Calculated properties

cubic BaBi2 (space group Fd-3m, cubic) by BLYP -> density of states within about 0.2 eV of the Fermi level 0.664 states/eV per atom
rhombohedral BaScB2O6 (space group R-3, rhombohedral), +2% uniaxial strain along [1-100], other dimensions held by DFT (r2SCAN) -> energy relative to the unstrained cell 2.844 meV/atom, uniaxial stress, positive in tension 3.736 GPa
Ti2Cu3 (space group I4/mmm) by DFT (r2SCAN) -> formation energy -0.1 eV per atom; vs experiment: formation enthalpy -46.8 kJ/mol (calorimetry)
monoclinic CoPd2RuGe8 (space group C2, monoclinic) by DFT-LDA (remark: doubtful: it includes the strain energy of another functional's geometry) -> formation energy -0.2 eV per atom